DFT results

According to BLYP, Ga3AlSb2PN in Pm (remark: doubtful: it includes the strain energy of another functional's geometry) has a ΔH_f of -0.18 eV/atom.
At the r2SCAN level, monoclinic copper germanium sulfide (-1.5% (001) biaxial strain) shows a calculated energy gap of 0.48 eV. In experiments on unstrained Cu2GeS3 (Cc), the band gap is 1.65 eV (powder, 295 K, quantum-efficiency edge).